Simulation summary

We ran r2SCAN meta-GGA on V10AgAu in C2/m and found that its volume is 14 Å³/atom.

When cubic ScIrCu<sub>6</sub> in #225 is calculated with PET-MAD-S 1.6 (machine-learned potential), the lowest optical phonon at the zone centre (negative if imaginary) is 57.19 cm⁻¹.

We ran HSE06 hybrid DFT on KRbZnSnTe4 in I222 and found that its theoretical band gap is 1.4 eV.

When Cs3Li2Cl5 in Imm2 (on the lattice of Cs3Li2Br5) is calculated with GGA-PBEsol, the mean electronic relative permittivity is 2.607 and the long-wavelength refractive index (mean over directions) is 1.615.

We ran SevenNet-l3i5 (machine-learned potential) on Ti2NiSi in P4/mmm (remark: without LO-TO splitting) and found that its top optical phonon is 403 cm-1.

We ran MS-B86bl on Mo2CuC in P63/mmc and found that its volume is 13 Å³/atom.

We ran r2SCAN meta-GGA on hexagonal LuCuGe in #186 and found that its density of states within about 0.2 eV of the Fermi level is 0.118 states/eV per atom.

We ran GGA-PBEsol on cubic RhRuAl<sub>2</sub> in #225 (using the RhCoAl<sub>2</sub> cell parameters) and found that its lowest optical phonon at the zone centre (negative if imaginary) is 245.8 cm⁻¹.

We ran TPSS on TlAuI2 in C2/m and found that its energy of formation is -0.3 eV/atom.

We ran GGA-PBEsol on rhombohedral In<sub>3</sub>Al<sub>4</sub>P<sub>4</sub>Sb<sub>3</sub> in #160 (remark: without LO-TO splitting) and found that its top optical phonon is 407 cm-1.

When tetragonal ordered In<sub>0.5</sub>Al<sub>0.5</sub>P in #122 (+3% isotropic strain within the (001) plane) is calculated with rVV10, the energy relative to the unstrained cell is 12.71 meV/atom and the mean in-plane stress, positive in tension is 2.784 GPa.

We ran HSE06 hybrid DFT on orthorhombic barium tetrafluorostannate in #38 and found that its theoretical band gap is 4.4 eV.

When Ruddlesden–Popper Sr<sub>3</sub>Ti<sub>2</sub>O<sub>7</sub> (under biaxial strain of +1.6% in the (001) plane, other dimensions fixed) is calculated with r2SCAN meta-GGA, the lowest optical phonon at the zone centre (negative if imaginary) is -106.7 cm⁻¹, the mean electronic relative permittivity is 4.893, the long-wavelength refractive index (mean over directions) is 2.212 and the birefringence (extraordinary less ordinary index) is -0.038. Experiment gives unstrained Sr3Ti2O7 (I4/mmm) an electronic permittivity of 4.7 (powder, infrared reflectivity fit).

When tetragonal Sc<sub>3</sub>PtNi<sub>2</sub> in #123 is calculated with GGA-PBEsol, the phonon-limited resistivity at 300 K is 11 μΩ cm.

We ran MACE-MPA-0 (machine-learned potential) on monoclinic Ba<sub>2</sub>Sc<sub>2</sub>Ag<sub>2</sub>SeS<sub>5</sub> in #8 and found that its lowest optical phonon at the zone centre (negative if imaginary) is 16.84 cm⁻¹.

We ran SevenNet-0 (machine-learned potential) on Zr3PtPd2Al3 in P-62m and found that its lowest optical phonon at the zone centre (negative if imaginary) is 58.17 cm⁻¹.

We ran PET-OMat-S (machine-learned potential) on TaNbCo3Cu in R3m (+3% biaxial strain in the (0001) plane, other dimensions held) and found that its lowest optical phonon at the zone centre (negative if imaginary) is -47.49 cm⁻¹.

When tetragonal SrFe<sub>2</sub>PAs in #107 is calculated with r2SCAN meta-GGA, the density of states within about 0.2 eV of the Fermi level is 0.535 states/eV per atom, the shear modulus (Hill average) is 53.52 GPa, the Young's modulus (Hill average) is 134.6 GPa, the elastic constant C11 is 209.0 GPa, the elastic constant C12 is 62.21 GPa and the elastic constant C13 is 66.29 GPa.

We ran GGA-PBEsol on cubic HfRuRhGa in #216 and found that its lowest optical phonon at the zone centre (negative if imaginary) is 173.6 cm⁻¹.

We ran HSE06 hybrid DFT on La3YPd4O10 in Pm and found that its theoretical band gap is 2.9 eV.

We ran HSE03 on MgMnCo2 in P4/mmm (-1.5% biaxial strain in the (001) plane) (remark: doubtful: it relaxed to a cell whose proportions differ from the given one's by over 8%) and found that its net moment is 1.9 μB/atom.

When rhombohedral ordered Ga<sub>0.5</sub>Al<sub>0.5</sub>Sb in #160 is calculated with GGA-PBEsol, the volume is 29 Å³/atom.

When hexagonal YMoC<sub>2</sub> in #194 (using the ScMoC<sub>2</sub> cell parameters) is calculated with PBEsol+DMFT, the largest lasting moment of a d shell in the paramagnet is 0.063 μB, the largest instantaneous moment of a d shell is 1.702 μB and the mass enhancement of the quasiparticles is 1.039.

We ran r2SCAN meta-GGA on tetragonal WPd<sub>2</sub>Ag in #123 (under biaxial strain of +1.5% in the (001) plane, other dimensions fixed) (remark: without LO-TO splitting) and found that its top optical phonon is 199 cm-1.

When monoclinic ordered SiTe<sub>1.5</sub>S<sub>0.5</sub> in #5 is calculated with r2SCAN meta-GGA, the density is 4.118 g/cm³, the mean distance to the nearest neighbour is 2.341 Å, the lattice constant a is 11.20 Å, the lattice constant b is 6.415 Å, the lattice constant c is 6.164 Å and the β of the conventional cell is 120.9 °.

When Be2ZnSe3 in Cc (+2.4% biaxial strain in the (001) plane) is calculated with DD-r2SCANH, the theoretical band gap is 4.0 eV.

We ran HISS on tetragonal W<sub>2</sub>NiSi in #123 and found that its density of states within about 0.2 eV of the Fermi level is 0.366 states/eV per atom and its mean Fermi velocity is 6.591 10⁵ m/s.

We ran HISS on In4GaP5 in Imm2 and found that its theoretical band gap is 1.9 eV. In experiments on Ga0.2In0.8P (alloy, F-43m), the band gap is 1.54 eV (single crystal, 300 K, direct, absorption).

When rhombohedral SrNbO<sub>3</sub> in #167 is calculated with r2SCAN meta-GGA (remark: doubtful: two programs disagree under PBEsol), the reflectance at 589 nm is 59.96 %, the refractive index at 589 nm is 0.211 and the extinction coefficient at 589 nm is 0.799.

We ran WC on orthorhombic VRh in #51 (using the CrRh cell parameters) and found that its density of states within about 0.2 eV of the Fermi level is 1.254 states/eV per atom and its mean Fermi velocity is 3.067 10⁵ m/s.

We ran GGA-PBEsol on tetragonal WIr in #123 and found that its energy of formation is -0.3 eV/atom.

When Hf2SnS4Se2 in Cm is calculated with vdW-DF-C09, the hole mass (harmonic mean over directions) is 0.922 m_e.